Calculated properties

strontium iodide (No. 225), under biaxial strain of +3% in the (001) plane
functional: DFT (r2SCAN)
volume: 45.6 Å3/atom
measured: unstrained SrI2 (Pbca): volume 41.18 Å³/atom (diffraction)

3C-silicon carbide, under biaxial strain of +3% in the (001) plane
functional: non-SCC DFTB (tight binding)
volume: 11.0 Å3/atom
measured: unstrained SiC (F-43m): volume 10.35 Å³/atom (diffraction)

zinc-blende indium nitride
functional: MACE-MPA-0 (machine-learned potential)
volume: 16.2 Å3/atom
measured: InN (P63mc): volume 15.39 Å³/atom (diffraction)

Sn$_{3}$TiS$_{4}$Se$_{4}$ (No. 8), ε_[100] = -3%, uniaxial
functional: DFT (r2SCAN)
volume: 24.4 Å3/atom

NiNa$_{5}$SO$_{2}$ (No. 123)
functional: DFT (PBEsol)
volume: 18.4 Å3/atom
measured: volume 18.99 Å³/atom (diffraction)

GaScAl2O6 (Imm2)
functional: MACE-MPA-0 (machine-learned potential)
volume: 9.6 Å3/atom

Y$_{2}$TaNbO$_{8}$ (yttrium tantalum niobium oxide) (No. 21), ε_[001] = -1.2%, uniaxial
functional: DFT (PBE)
volume: 14.9 Å3/atom

WMo$_{2}$Si$_{6}$ (tungsten molybdenum silicide) (No. 21), ε_[010] = +1.6%, uniaxial
functional: TPSS
volume: 13.4 Å3/atom

YInGeMoS$_{8}$ (No. 119)
functional: DFT (PBEsol)
volume: 23.8 Å3/atom

ordered SnS$_{0.75}$Se$_{1.25}$ (No. 8), Cm atomic arrangement with 50% mixed pairs
functional: PET-OMat-S+D3(BJ) (machine-learned potential)
volume: 24.7 Å3/atom

ZrMoMn$_{2}$Ru$_{4}$ intermetallic (No. 166), under biaxial strain of -0.75% in the (0001) plane
functional: PET-OMat-S (machine-learned potential)
volume: 14.9 Å3/atom

CaMg$_{3}$H$_{8}$ (calcium magnesium hydride) (No. 71), pressure: 3 GPa
functional: DFT (PBEsol)
volume: 10.6 Å3/atom